Simulation summary

Compound & Symmetry & Theory & Bulk modulus [GPa] & experimental value \\
\hline
Hg₅CdS₆ & P31m & PET-OMat-S+D3(BJ) (machine-learned potential) & 56 & - \\
ordered Ge₀.₂₅Sn₀.₃₇₅Si₀.₃₇₅ & R3m & PBEsol & 62 & - \\
Zr₃C₂ & R3̄c & PBEsol & 185 & - \\
SnZn₂Mg₂SiO₈ & Imm2 & rigid-ion Morse (force field) & 150 & - \\
ordered In₀.₆Al₀.₄As & Imm2 & PET-OMAD-S+D3(BJ) (machine-learned potential) & 64 & - \\
HfTi₂CN₂ & P3m1 & PET-MAD-S 1.6 (machine-learned potential) & 245 & - \\
TaYBr₇Cl & P1 & SevenNet-l3i5+D3(BJ) (machine-learned potential) & 12 & - \\
PtSnS₂Se₂ & C2/m & SevenNet-0+D3(BJ) (machine-learned potential) & 35 & - \\
rock salt ScN & - & PBEsol & 214 & bulk modulus = 221 GPa (powder, synchrotron XRD in a diamond anvil cell to 53.9 GPa) \\
KCsTeCl₆ & F4̄3m & revPBE+D3 & 19 & - \\
TaNb3P4 & C2 & PET-MAD-S 1.6 (machine-learned potential) & 170 & - \\
TiMg₂GeO₆ & R3 & rigid-ion Morse (force field) & 175 & - \\